Ba₃Mg₂Zr₃Sb₁₀ (Amm2) was studied in LDA, where its average DOS within approximately ±0.4 eV of the Fermi level equals 0.570 states/eV per atom.
CdMnS₂ (Cm) was studied in PBE+U, where its largest local magnetic moment (spin contribution) equals 4.550 μ_B.
BaLaCrO₄ (Cmcm) was studied in PBE+U, where its E_form equals -3.10 eV/atom.
Within GW (G0W0@PBE), C (Fd-3m) (+2% biaxial strain in the (110) plane) is found to have a calculated electronic band gap of 5.27 eV. Measurements on unstrained C (diamond, Fd-3m) find a band gap of 5.5 eV (bulk).
Within PBE+U, HgNiF4 (P21/c) is found to have an E_form of -2.00 eV/atom.
Within r²SCAN, Ta₂S₅ (Pbam) (at 3 GPa) is found to have a cell volume per atom of 24.3 Å3/atom.
In₂GaAlSe₆ (R3) (ε_[0001] = +2%, uniaxial) was studied in CHGNet 0.3.0 (machine-learned potential), where its elastic strain energy equals 0.777 meV atom⁻¹ and its axial stress under uniaxial loading (tensile positive) equals 0.522 GPa.
Within GFN1-xTB (tight binding), Ag3CuI4 (R-3m) is found to have a cell volume per atom of 27.7 Å3/atom.
Within PET-OMat-S (machine-learned potential), SbGaPAs (Pmm2) (remark: without LO-TO splitting) is found to have a maximum zone-center phonon frequency (no LO-TO splitting) of 290 cm-1.
Within GGA-PBE, FeGa₃ (P4₂/mnm) (+3% equibiaxial strain in (001), other strain components zero) is found to have a calculated electronic band gap of 0.46 eV.
WMoS2Se2 (P3m1) (-4.5% biaxial strain in the (0001) plane) was studied in r2SCAN+D3(BJ), where its cell volume per atom equals 17.8 Å3/atom.
MnFe₃ (Pmm2) was studied in GGA-PBE, where its E_form equals 0.04 eV/atom.
Within r²SCAN, FeNbSe₄ (P-6m2) is found to have a net magnetic moment μ of 0.32 μ_B/atom.
Within GGA-PBEsol, K₃InCl₆ (Fm-3m) (at 1.5 GPa) (remark: doubtful) is found to have a directional harmonic mean hole mass ⟨1/mh*⟩⁻¹ of 1.875 m0.
Hf2ZrTiO8 (C222) (+1.5% biaxial strain in the (001) plane, other dimensions held) was studied in GGA-PBE (remark: doubtful), where its directional harmonic mean hole mass ⟨1/mh*⟩⁻¹ equals 2.311 m0.
AgCuHgI4 (P222) (+1.6% biaxial strain in the (100) plane) was studied in PBE0, where its calculated lowest direct band-gap energy E_dir equals 1.677 eV.
PdCoGeSi (Pm) was studied in GGA-PBE, where its cell volume per atom equals 14.2 Å3/atom.
EuNiPdAl₉ (P-6m2) was studied in GGA-PBEsol, where its average DOS within approximately ±0.4 eV of the Fermi level equals 0.557 states/eV per atom, its spin polarization around the Fermi energy equals 37.61 % and its largest local magnetic moment (spin contribution) equals 6.601 μ_B.
YLuAl₂O₆ (P-3m1) was studied in LDA, where its directional harmonic mean hole mass ⟨1/mh*⟩⁻¹ equals 1.238 m0.
PbAs2O6 (P-31m) was studied in RPBE, where its cell volume per atom equals 13.9 Å3/atom.
Within GFN1-xTB (tight binding), ZrMo₃S₈ (Pmm2) (remark: doubtful: it relaxed to a cell whose proportions differ from the given one's by over 8%) is found to have a G_VRH of 20.34 GPa and an E_VRH of 53.99 GPa.
Within GGA-PBE, PbZrO₃ (Amm2) (ε_[010] = -1%, uniaxial) is found to have a cell volume per atom of 15.0 Å3/atom. In experiments on unstrained PbZrO3 (Amm2), the volume is 14.36 Å³/atom (diffraction).
Pt₈GeSi₇ (Cm) was studied in r²SCAN, where its average DOS within approximately ±0.4 eV of the Fermi level equals 0.230 states/eV per atom.
alpha-cristobalite SiO2 (P41212) (at 1.5 GPa) was studied in PBE+D3(BJ)-ATM (remark: without LO-TO splitting), where its maximum zone-center phonon frequency (no LO-TO splitting) equals 1132 cm-1. When SiO2 (P41212) at ambient pressure is measured, the highest zone-centre phonon is 1196 cm⁻¹ (powder, infrared spectroscopy).